Simulation summary

Experimentally, Li2Sn5 (P4/mbm) has a = 10.274, c = 3.125 Å (diffraction).
Q: What does r²SCAN give for the Li-Sn compound Li$_{2}$Sn$_{5}$ [P4/mbm]?
A: The lattice constant a is 10.23 Å, the lattice constant c is 3.131 Å, the density is 6.157 g/cm³ and the mean distance to the nearest neighbour is 3.029 Å.

Q: What does GGA-PBE give for ordered Hf$_{0.5}$Zr$_{0.5}$O$_{2}$ [Pban] ((100) plane strained biaxially by -1%)?
A: The lattice constant a is 5.128 Å, the lattice constant b is 5.209 Å, the lattice constant c is 5.057 Å, the density is 8.205 g/cm³, the mean distance to the nearest neighbour is 2.074 Å and the shortest distance from Zr to its first shell of neighbours is 2.079 Å.

Q: What does GGA-PBE give for Ba$_{2}$Au$_{3}$Sb$_{3}$O$_{8}$ [R32] (under 7.5 GPa pressure)?
A: The lattice constant a is 8.881 Å, the lattice constant c is 10.94 Å, the density is 9.056 g/cm³, the mean distance to the nearest neighbour is 2.260 Å, the longest distance from Sb to its first shell of neighbours is 2.251 Å and the change in volume is -6.489 %.

Q: What does GGA-PBEsol give for W3MoSi8 [C2/m] (+1.5% uniaxial strain along [010])?
A: The lattice constant a is 12.35 Å, the lattice constant b is 3.248 Å, the lattice constant c is 8.430 Å, the density is 8.951 g/cm³, the mean distance to the nearest neighbour is 2.588 Å and the shortest distance from Si to its first shell of neighbours is 2.573 Å.